Task: estimate the GGA-PBEsol result for the (001) face of monoclinic SnGe$_{3}$ [C2/m] (7.2 Å film, hydrogen-capped).
Answer: centre-to-centre vertical distance between the film's highest and lowest atoms other than hydrogen 5.735 angstrom and shortest distance between non-H atoms 2.462 angstrom

Task: estimate the WC result for the (111) face of fcc Au (11.8 Å film).
Answer: electronic density of states near the Fermi level (within about 0.2 eV) 0.308 states/eV per atom

Q: What does GGA-PBEsol give for monoclinic InGaScAl$_{3}$N$_{6}$ [Cm]?
A: The calculated electronic band gap is 2.22 eV.

Q: What does HSE06@PBE give for the (11$\bar{2}$0) face of rhombohedral MgZnSe$_{2}$ [R3m] (4.1 Å film)?
A: The E$_{vac}$ − E$_{CBM}$ is 3.16 eV.

Task: estimate the GGA-PBEsol result for the Bi$_\text{Sn}$ defect in monoclinic SnSi$_{2}$O$_{6}$ [C2] (1 in 4).
Answer: calculated maximum gap around the Fermi energy 2.154 eV and calculated energy gap between occupied and unoccupied states 0.420 eV

Q: What does GGA-PBEsol give for the B$_\text{C}$ defect in tetragonal Si$_{3}$C$_{2}$Ge [I$\bar{4}$m2] (1 in 10)?
A: The electronic density of states near the Fermi level (within about 0.4 eV) is 0.179 states/eV per atom.

Task: estimate the revTPSS result for the (100) face of monoclinic Pb$_{5}$S$_{4}$Se [C2/m] (12.3 Å film).
Answer: E$_{vac}$ − E$_{CBM}$ 3.75 eV

Task: estimate the r2SCAN+rVV10 result for a thin film exposing the (0001) face of Ag$_{2}$In$_{3}$ (about 12 Å thick, with Al for the outermost In) (remark: doubtful).
Answer: electronic density of states near the Fermi level (within about 0.2 eV) 0.411 states/eV per atom

Task: estimate the r²SCAN result for the (101) face of tetragonal TlSe (10.8 Å film).
Answer: surface energy 0.36 J m-2

Q: What does GGA-PBE give for the (11$\bar{2}$0) face of rhombohedral Li$_{2}$Zn [R3m] (7.1 Å film)?
A: The electronic density of states near the Fermi level (within about 0.2 eV) is 0.392 states/eV per atom.

Task: estimate the GGA-PBE result for rock-salt YS.
Answer: electronic density of states near the Fermi level (within about 0.4 eV) 0.438 states/eV per atom, Voigt–Reuss–Hill shear modulus 42.99 GPa, Hill-averaged Young's modulus 112.0 GPa, single-crystal elastic constant C11 234.5 GPa, single-crystal elastic constant C12 24.69 GPa and single-crystal elastic constant C44 21.29 GPa
Experiment gives YS (Fm-3m) a shear modulus of 48.9 GPa (from the elastic constants, on a single crystal), a Young's modulus of 125.5 GPa (single crystal, isotropic average of ultrasonic single-crystal elastic constants), a C11 of 250 GPa, a C12 of 20 GPa and a C44 of 30 GPa.

Q: What does GGA-PBEsol give for a 2D form of InSb$_{3}$Te$_{6}$ (remark: doubtful)?
A: The valence band maximum below the vacuum level is 4.92 eV.